DFT results

trigonal Cd₅HgSe₂Te₄ in P3m1 was studied in PBE+D4, where its average volume per atom equals 32.9 Å3/atom. hexagonal C₂SiTaTi₂ in P6̄m2 (uniaxial strain ε = -0.8% along [112̄0]) was studied in LDA, where its average volume per atom equals 11.7 Å3/atom. monoclinic Hg₄SSeTe₂ in Pm was studied in MACE-MPA-0 (machine-learned potential), where its average volume per atom equals 33.1 Å3/atom. Within vdW-DF, trigonal AlCaF₆Li in P3̄1m is found to have an average volume per atom of 12.8 Å3/atom. As measured, AlCaF6Li (P-31c) has a volume of 11.63 Å³/atom (diffraction).